Simulation summary

Q: What does PW91 give for CdCr₂S₄ thiospinel?
A: The magnetic moment is 0.86 μB per atom.
Measurements on it find a saturation moment per atom of 0.843 μB (spinel).

Q: What does r²SCAN give for fluorite-type CrO2 [Fm-3m] (remark: doubtful: it includes the strain energy of another functional's geometry)?
A: The ΔE relative to the rutile structure is 246.5 meV per atom.

Task: estimate the AM05 result for tetragonal Fe₄CoNi₅ intermetallic [P4/mmm] (fixed Fe₄CoPt₅ cell).
Answer: calculated energy gap 0.00 eV

Task: estimate the DFT-LDA result for orthorhombic tantalum tungsten sulfide (TaW₃S₈) [Pmm2].
Answer: N(E) within ~0.4 eV of EF 0.215 states/eV per atom

Task: estimate the GFN1-xTB (tight binding) result for 14H-CSi [P3m1] (+0.75% isotropic strain within the (101̄0) plane).
Answer: average volume per atom 11.4 Å3/atom
When unstrained CSi (P3m1) is measured, the volume is 10.35 Å³/atom (diffraction).

Task: estimate the GGA-PBEsol result for C14 Laves phase Fe₂Ti (-1% isotropic strain within the (112̄0) plane).
Answer: average volume per atom 11.7 Å3/atom
In the lab, unstrained Fe2Ti (P63/mmc) shows a volume of 12.89 Å³/atom (diffraction).

Q: What does GGA-PBEsol give for In3GaAl2N6 [P3m1] (+1.5% uniaxial strain along [1-100])?
A: The conduction-band effective mass is 0.10 m_0.

Task: estimate the DFT-LDA result for tetragonal cesium iodide (CsI₃) [I4/mmm].
Answer: N(E) within ~0.2 eV of EF 1.112 states/eV per atom

Q: What does SevenNet-0 (machine-learned potential) give for monoclinic ordered YSc₁.₅In₀.₅N₃ [Cm] (remark: without LO-TO splitting)?
A: The highest-frequency Γ mode without LO–TO splitting is 611 1/cm.

Task: estimate the EAM (force field) result for WMo4 [Fmmm] (-1% biaxial strain in the (001) plane).
Answer: elastic strain energy 4.810 meV per atom and average in-plane normal stress (+ tensile, − compressive) -4.985 GPa

Q: What does r²SCAN give for tetragonal indium cobalt fluoride (In₂CoF₄) [I4/mmm]?
A: The a is 3.993 Å, the c is 14.51 Å, the mass density is 5.232 g/cm3 and the mean distance to the closest neighbouring atom is 2.257 Å.

Task: estimate the GGA-PBEsol result for cubic lithium silver antimonide (LiAg₂Sb) [Fm3̄m].
Answer: lowest zone-center optical phonon frequency (negative if imaginary) 81.97 1/cm

Q: What does RPBE give for hexagonal indium phosphide (InP) [P6₃/mmc]?
A: The enthalpy of formation is 0.08 eV per atom.
In the lab, InP (F-43m) shows a formation enthalpy of -0.484 eV/atom (298 K).

Q: What does MACE-MPA-0 (machine-learned potential) give for rhombohedral NiAl₄ intermetallic [R3̄m]?
A: The enthalpy of formation is -0.18 eV per atom.

Task: estimate the rev-vdW-DF2 result for trigonal ordered In₀.₅Ga₀.₅Se [P3m1] (+3% strain applied along the [112̄0] axis).
Answer: mean transverse strain ε_trans -0.824 %

Task: estimate the r²SCAN result for rhombohedral barium cadmium vanadium oxide (BaCd₂V₂O₈) [R3̄].
Answer: largest on-site spin moment 0.000 μ_B